formula; space group; system; functional; remark; result; experimental value
tetragonal AlGa4P5; I-4m2, no. 119; at 3 GPa; r²SCAN; -; volume 20 Å³/atom; -
tetragonal CuBa2Si2O7; P-421m, no. 113; at 4 GPa; SevenNet-l3i5 (machine-learned potential); -; volume 15 Å³/atom; CuBa2Si2O7 (P-421m) at ambient pressure: volume = 15.19 Å³/atom (diffraction)
rhombohedral HgMgSe2; R3m, no. 160; -; r²SCAN; -; mean electron mass 0.08 m_e; -
orthorhombic Cu3CaO4; Cmmm, no. 65; -1.5% uniaxial strain along [010], other dimensions held; r²SCAN; -; net moment 0.1 μB/atom; -
rhombohedral AlNi2PtSc4; R-3m, no. 166; -; GGA-PBEsol; -; "elastic constant C33 169.3 GPa; elastic constant C44 36.26 GPa; Poisson's ratio (Hill average) 0.344; longitudinal speed of sound in a polycrystal 5.074 km/s; transverse speed of sound in a polycrystal 2.471 km/s; elastic Debye temperature 322.7 K"; -
Sc3Cu4; I4/mmm; +0.8% biaxial strain in the (001) plane; SevenNet-0 (machine-learned potential); -; "energy relative to the unstrained cell 0.400 meV/atom; mean in-plane stress, positive in tension 0.493 GPa"; -
cubic PbSnW6; Pm-3, no. 200; -; r²SCAN; -; "density 17.40 g/cm³; mean distance to the nearest neighbour 2.630 Å; lattice constant a 5.147 Å; mean distance from the W site to its 14 nearest neighbours 2.991 Å"; -
tetragonal SnTiBa2O6; P4/mmm, no. 123; -; TASK; -; calculated band gap 3.6 eV; -
triclinic K2Sb2SSe3; P1, no. 1; -; HSE; -; energy of formation -0.8 eV/atom; -
trigonal Fr3HBr2; P-3m1, no. 164; -; HSEsol; -; calculated band gap 3.4 eV; -
Fe7Pd; I4/mmm; -; GGA-PBEsol; without LO-TO splitting; top optical phonon 290 cm-1; -
BaPtIrSi2; I-4m2; -; MACE-MPA-0 (machine-learned potential); "doubtful: it relaxed to a cell whose proportions differ from the given one's by over 8%; without LO-TO splitting"; top optical phonon 311 cm-1; -
trigonal PbGeSeO6; P312, no. 149; -; LDA; -; calculated smallest direct gap 1.914 eV; -
orthorhombic Co2PtGeSi2; Amm2, no. 38; -; r²SCAN; -; energy of formation -0.2 eV/atom; -
Pb2CdSnTe4; R3m; -; r²SCAN; -; volume 32 Å³/atom; -
RbNbI5Cl; P1; -; HSE; -; calculated band gap 1.3 eV; -